rSCAN gives orthorhombic ordered Ge₀.₅Si₀.₅O₂(1 0 0) (Cmmm, #65) (12.3 Å thin film) an electron affinity of 5.3 eV.

EAM (force field) predicts that the (1 1 1) surface of Al (aluminum) (14.0 Å thin film) has a surface energy of 0.9 J/m2. Experiment gives Al (fcc, Fm-3m) a mean surface energy of 1.1 J/m².

EAM (force field) gives AlCu (P4/mmm) a volume of 13 Å³/atom. As measured, AlCu (C2/m) has a volume of 14.03 Å³/atom (diffraction).

PBEsol predicts that monoclinic ordered Sc₀.₅In₀.₅N(0 1 0) (C2/m, #12) (8.1 Å thin film) has a mean distance to the nearest neighbour of 2.174 Å, a distance between the film's outermost nuclei of 6.493 Å and a shortest distance between two atoms of 2.035 Å.

PBEsol predicts that trigonal Au₂Cu(0001) (P3̄m1, #164) (6.6 Å thin film) (remark: doubtful: the k-mesh, or the interpolation on it, may be too coarse) has a density of states within about 0.2 eV of the Fermi level of 0.312 states/eV per atom.

SevenNet-0 (machine-learned potential) gives VFeCoSi (F-43m) a volume of 11 Å³/atom.

EAM (force field) gives the (11-20) surface of FeCoNi (P3m1) (4.9 Å film) a surface energy of 2.0 J/m2.

optB88-vdW predicts that Y4AsPS3 (P-6m2) has a highest zone-centre vibration of the computed cell of 373.2 cm⁻¹ and an energy of mixing from Y4P2S3 and Y4As2S3 in the P-6m2 structure of 7.675 meV/atom.

PBE predicts that tetragonal Nb₅CN₄(1 1 0) (I4/m, #87) (19.7 Å thin film) has a theoretical band gap of 0.0 eV.

revTPSS gives monoclinic ordered NiAl₁.₅In₁.₅ (P2/m, #10) a density of states within about 0.4 eV of the Fermi level of 0.394 states/eV per atom.

PBE gives orthorhombic Si₂CN₄(1 0 0) (Aea2, #41) (8.3 Å thin film) an ionization energy of 6.3 eV.

PBE gives the (1 1 0) surface of monoclinic Li₂VO₂F (lithium vanadium oxyfluoride) (C2/m, #12) (7.9 Å thin film) an ionization energy of 3.2 eV.